Calculated properties

compound; space group; system; theory; result; measured
tetragonal ordered AlP₀.₅As₀.₅; P-4m2, tetragonal; +1.2% biaxial strain in the (001) plane; GGA-PBE; "unit cell dimension a 4.020 Å; c 5.551 Å; mass density 2.959 g/cm^3; average nearest-neighbor distance ⟨dNN⟩ 2.428 Å; minimum first-shell distance around As 2.472 Å; maximum distance from As to its first-shell neighbors 2.472 Å"; -
orthorhombic LuYAl₂O₆; Pmma, orthorhombic; Pmma order with 33% unlike pairs; GGA-PBE; energy per atom referenced to the Imm2 atomic arrangement 1.336 meV atom⁻¹; -
InAl5N6; P3m1; -; GGA-PBEsol; V/N 11.2 Å3/atom; -
monoclinic Ti₄CN₃; C2/m, monoclinic; +1.6% uniaxial strain along [100]; GGA-PBEsol; "unit cell dimension a 10.08 Å; cell length b 2.975 Å; c 5.160 Å; mass density 5.354 g/cm^3; average nearest-neighbor distance ⟨dNN⟩ 2.109 Å; minimum first-shell distance around Ti 2.101 Å"; -
tetragonal perovskite PbTiO₃; -; +1.6% uniaxial strain along [110]; GGA-PBEsol; "unit cell dimension a 3.909 Å; c 4.102 Å; mass density 8.030 g/cm^3; average nearest-neighbor distance ⟨dNN⟩ 2.009 Å; minimum first-shell distance around Ti 1.783 Å; maximum distance from Ti to its first-shell neighbors 1.977 Å"; "unstrained PbTiO3 (P4mm): density = 7.9 g/cm³ (single crystal); unstrained PbTiO3 (P4mm): a = 3.901, c = 4.15 Å (300 K, synchrotron powder XRD)"
alpha-quartz SiO₂; P3₂21, trigonal; +3.6% biaxial strain in the (0001) plane, other dimensions held; GGA-PBEsol; CBM effective mass 0.52 m0; SiO2 (amorphous): electron mass = 0.5 m_e (film, tunnelling effective mass, thermally grown thin oxide, Fowler-Nordheim tunnelling)
orthorhombic Fe₄Co₃Pd; Cmmm, orthorhombic; -; PET-OMat-S (machine-learned potential); V/N 12.1 Å3/atom; -
tetragonal ordered HfSn₀.₅Si₀.₅O₄; I-4m2, tetragonal; -; GGA-PBEsol; "Hill-averaged shear modulus GH 68.28 GPa; aggregate Young's modulus Y (VRH) 184.7 GPa; elastic stiffness constant C11 329.4 GPa; elastic stiffness constant C12 114.6 GPa; elastic stiffness constant C13 143.0 GPa"; -